ZrSe2Br2 (space group C2/m) (-2.4% biaxial strain in the (001) plane) was studied in r2SCAN+D3(BJ), where its atomic volume equals 27 Å³/atom.

Na3Rb5S4 (space group #6) was studied in r2SCAN, where its atomic volume equals 31 Å³/atom.

Within r2SCAN, Mo2Ge (space group #139) is found to have an atomic volume of 15 Å³/atom.

GaSc3O6 (space group #148) was studied in PBEsol, where its atomic volume equals 11 Å³/atom.

silicon carbide (space group #8) (at 3 GPa) was studied in HSE06, where its atomic volume equals 10 Å³/atom. When SiC (27-layer polytype, R3m) at ambient pressure is measured, the volume is 10.34 Å³/atom (diffraction).

Within rVV10, PNO2F6 (space group #12) (at 2 GPa) is found to have an atomic volume of 11 Å³/atom.

Within r2SCAN, TiSiC2 (space group P3m1) (at 9 GPa) is found to have an atomic volume of 11 Å³/atom.

Zn4HgS2Se3 (space group #160) was studied in HSE06, where its atomic volume equals 23 Å³/atom.

In4AgNi (space group #123) was studied in r2SCAN, where its atomic volume equals 22 Å³/atom.

Within r2SCAN, GaHf2C (space group #194) is found to have an atomic volume of 16 Å³/atom.

Within TM, AlInTiHf (space group #99) is found to have an atomic volume of 18 Å³/atom.

Within r2SCAN, SiSn3O8 (space group #12) is found to have an atomic volume of 11 Å³/atom.

Au3Co (space group #123) was studied in r2SCAN (remark: not the ground state), where its atomic volume equals 16 Å³/atom.

Within rMS-RPBEl, Cu4CaBaSi4 (space group #65) is found to have an atomic volume of 18 Å³/atom.

Within PET-OMAD-S+D3(BJ) (machine-learned potential), CdZn2BeS4 (space group #111) is found to have an atomic volume of 19 Å³/atom.

Within PBEsol, AlHfZr6 (space group #187) is found to have an atomic volume of 21 Å³/atom.

Within PBEsol, PtCo (space group #166) is found to have an atomic volume of 13 Å³/atom. As measured, PtCo (P4/mmm) has a volume of 13.34 Å³/atom (diffraction).

Within LDA, Sr2PtZnN (space group P4/mmm) is found to have an atomic volume of 21 Å³/atom.

Al9NbTi2 (space group #69) was studied in HSEsol, where its atomic volume equals 15 Å³/atom.

InTi2B2 (space group #65) was studied in PBEsol, where its atomic volume equals 12 Å³/atom.

Within PET-MAD-S 1.6 (machine-learned potential), GaAlP2O8 (space group #8) is found to have an atomic volume of 11 Å³/atom.

Al3Fe2 (space group #164) was studied in OFR2, where its atomic volume equals 14 Å³/atom.

Within PBEsol, full-Heusler TaFe2Al (space group Fm-3m) (+1.6% biaxial strain in the (110) plane) is found to have an atomic volume of 13 Å³/atom.

Within r2SCAN, Sc2Y2Ge2N (space group #139) is found to have an atomic volume of 20 Å³/atom.